DFT results

r²SCAN run on tetragonal PdCd2 (No. 123) finished: average volume per atom = 21.6 Å3/atom
r2SCAN+rVV10 run on Cs5LaTe8 (I-4) finished: average volume per atom = 46.7 Å3/atom
r2SCAN+rVV10 run on hexagonal Li2CuP (No. 194) finished: average volume per atom = 13.2 Å3/atom; vs lab value: volume 13.67 Å³/atom (150 K, diffraction)
r²SCAN run on LiSc(CN2)2 (C2/m) finished: average volume per atom = 11.3 Å3/atom
r²SCAN run on hexagonal Sr4Cu3Hg (No. 187) finished: average volume per atom = 33.5 Å3/atom
r2SCAN+U+rVV10 run on orthorhombic Ag2MnCl4 (No. 65) finished: average volume per atom = 23.1 Å3/atom
r2SCAN+rVV10 run on orthorhombic Cs2LiAsO4 (No. 36) finished: average volume per atom = 18.3 Å3/atom; vs lab value: volume 18.69 Å³/atom (diffraction)
LDA run on B2 LuAu finished: average volume per atom = 20.3 Å3/atom; vs lab value: volume 21.35 Å³/atom (diffraction)
r2SCAN+rVV10 run on BaCuScS3 (Cmcm) finished: average volume per atom = 21.1 Å3/atom
r²SCAN run on tetragonal TlGe2IBr4 (No. 140) finished: average volume per atom = 33.5 Å3/atom
r²SCAN run on hexagonal AuSnSb (No. 194) finished: average volume per atom = 24.9 Å3/atom
r²SCAN run on monoclinic SnWO4 (No. 7) finished: average volume per atom = 15.9 Å3/atom; vs lab value: SnWO4 (Pnna): volume 13.65 Å³/atom (diffraction)
r²SCAN run on trigonal KZnAlAs2 (No. 156) finished: average volume per atom = 24.5 Å3/atom
r2SCAN+rVV10 run on triclinic NaSrAsTe3 (No. 1) finished: average volume per atom = 33.6 Å3/atom
GGA-PBEsol run on cubic Sc3CdN (No. 221) finished: average volume per atom = 17.2 Å3/atom
r2SCAN+rVV10 run on cubic LiRhCuSb (No. 216) finished: average volume per atom = 14.5 Å3/atom